Ta3CN2 (space group Amm2), +1.6% uniaxial strain along [100] by PBEsol → unit-cell parameter a 2.959 angstrom, b 9.127 angstrom, cell parameter along the c axis 5.152 angstrom, theoretical density 13.91 g/cm3, average nearest-neighbour interatomic distance 2.089 angstrom, shortest bond length from Ta to its first coordination sphere 2.033 angstrom
Ca2NI (space group R-3m), -3% uniaxial strain along [11-20], other dimensions held by HSE06@PBE → calculated energy band gap 3.29 eV
β-LiPb (space group Pm-3m) by PET-MAD-S 1.6 (machine-learned potential) → average volume per atom 22.3 Å3/atom; vs experimental value: volume = 21.84 Å³/atom (diffraction)
Hg8S7Se (space group P3m1) by r2SCAN+D3(BJ) → calculated energy band gap 0.00 eV